CoCaOS in Cmc2_1, No. 36 was studied in DFT (PBEsol), where its net magnetic moment equals 0.0 μB/atom.
Within HSE06 hybrid DFT, Ag6IrSc in Fm-3m, No. 225 (at the lattice parameters of ScIrRh6) (remark: doubtful) is found to have a density of states within about 0.2 eV of the Fermi level of 0.345 states/eV per atom.
Al2GaP3 in C222_1, No. 20 was studied in HSE06 hybrid DFT, where its computed band gap equals 2.3 eV.
Within MACE-MPA-0 (machine-learned potential), Ba2ZnAu in P3m1 is found to have an elastic constant C44 of 5.19 GPa, a Poisson's ratio (Hill average) of 0.301, a longitudinal speed of sound in a polycrystal of 2.061 km/s, a transverse speed of sound in a polycrystal of 1.100 km/s and an elastic Debye temperature of 105.3 K.
Within HSE06 hybrid DFT, MoSc2B6 in P6/mmm, No. 191 is found to have a density of states within about 0.2 eV of the Fermi level of 0.118 states/eV per atom.
B1 indium arsenide (uniaxial [110] strain of -3%) was studied in r2SCAN+D3(BJ) (remark: doubtful), where its energy relative to the unstrained cell equals 6.382 meV/atom.
Within SevenNet-l3i5 (machine-learned potential), AlTi3N2 in P6_3/mmc, No. 194 (remark: without LO-TO splitting) is found to have a highest zone-center phonon frequency of 571 cm-1.
Pt2MgCaO6 in R3, No. 146 was studied in AM05, where its computed band gap equals 1.0 eV.
Cu2SiO4 in I-42d, No. 122 ((001) plane strained biaxially by -0.8%) was studied in DFT (PBEsol), where its lowest optical phonon at the zone centre (negative if imaginary) equals 96.94 cm⁻¹.
Within optB88-vdW, tin telluride in R-3m, No. 166 ((0001) plane strained biaxially by +1.5%) (remark: doubtful: differences from other cells or methods may come from unequal k-meshes, smearings or other settings; without LO-TO splitting) is found to have a highest zone-center phonon frequency of 155 cm-1.
Sn3Ca2O8 in C2/m, No. 12 (uniaxial [010] strain of +2%) was studied in rigid-ion Morse (force field), where its volume equals 14 Å³/atom.
Na2CsP in R3m, No. 160 was studied in MACE-MPA-0 (machine-learned potential) (remark: without LO-TO splitting), where its highest zone-center phonon frequency equals 239 cm-1.
Within PBE0-1/3, TlAcSe2 in R-3m, No. 166 is found to have a computed smallest direct gap of 3.543 eV.
Within PET-MAD-S 1.6 (machine-learned potential), InPdLaSr in F-43m, No. 216 is found to have an elastic constant C11 of 56.99 GPa, an elastic constant C12 of 42.81 GPa and an elastic constant C44 of -8.90 GPa.
PbLaSbO6 in P312, No. 149 (at p = 10 GPa) was studied in GW (G0W0@HSE06), where its computed smallest direct gap equals 4.856 eV.
Within r2SCAN meta-GGA, HgZn2AsI3 in Pm, No. 6 is found to have a hole mass (harmonic mean over directions) of 0.352 m_e and a highest zone-centre vibration of the computed cell of 255.7 cm⁻¹.
Within DFT-LDA, YMgNO in P4/mmm, No. 123 is found to have a lowest optical phonon at the zone centre (negative if imaginary) of -64.17 cm⁻¹.
Within r2SCAN meta-GGA, MgLi2Br4 in Cmmm, No. 65 (+0.75% shear deformation between [100] and [001]) is found to have a computed smallest direct gap of 5.413 eV.
Within DFT-LDA, YKS2 in P-3m1, No. 164 is found to have a volume of 24 Å³/atom. In the lab, YKS2 (R-3m) shows a volume of 25.54 Å³/atom (293 K, diffraction).
Within r2SCAN meta-GGA, Ca2Pd3 in Immm is found to have a density of states within about 0.2 eV of the Fermi level of 0.326 states/eV per atom, a Drude plasma energy (mean over directions) of 3.680 eV and a resistivity times mean free path, ρλ (mean over directions) of 23.57 10⁻¹⁶ Ω m².
Within DFT (PBEsol), In2Ga3PAs4 in R3m is found to have a formation energy of -0.3 eV/atom.
RhCo5Nb2 in I4/mmm, No. 139 was studied in DFT (PBEsol), where its computed band gap equals 0.0 eV.
C15 NbCo2 in Fd-3m (+3% biaxial strain in the (001) plane) was studied in DFT (PBEsol), where its lowest optical phonon at the zone centre (negative if imaginary) equals -81.13 cm⁻¹.
CsCP in R3m, No. 160 was studied in r2SCAN meta-GGA, where its hole mass (harmonic mean over directions) equals 1.914 m_e and its highest zone-centre vibration of the computed cell equals 1236 cm⁻¹.
Within DFT-LDA, TaNb3Au6 in Amm2 (remark: doubtful: it includes the strain energy of another functional's geometry) is found to have a formation energy of -0.1 eV/atom.
Within PET-MAD-S 1.6 (machine-learned potential), LiInTe2 in R-3m is found to have an elastic constant C44 of 24.25 GPa, a Poisson's ratio (Hill average) of 0.218, a longitudinal speed of sound in a polycrystal of 3.357 km/s, a transverse speed of sound in a polycrystal of 2.015 km/s and an elastic Debye temperature of 221.0 K.
Within rVV10, Sn3VS5Se3 in Pm, No. 6 (remark: without LO-TO splitting) is found to have a highest zone-center phonon frequency of 345 cm-1.
SrCs2F4 in I4/mmm, No. 139 ((001) plane strained biaxially by -0.5%) was studied in PBEsol+D3(BJ), where its energy relative to the unstrained cell equals 0.326 meV/atom and its mean in-plane stress, positive in tension equals -0.496 GPa.
CuPdV2 in P4/mmm, No. 123 was studied in MACE-MPA-0 (machine-learned potential), where its formation energy equals 0.0 eV/atom.
PtSnS3Se in Pm, No. 6 was studied in r2SCAN+D3(BJ), where its volume equals 22 Å³/atom.
La2AgAuIn2Ga4 in C2 (-1.6% biaxial strain in the (001) plane) was studied in DFT (PBEsol) (remark: without LO-TO splitting), where its highest zone-center phonon frequency equals 242 cm-1.
Pt3Ti2 in C2/m, No. 12 was studied in RPA@r2SCAN, where its formation energy equals -0.9 eV/atom.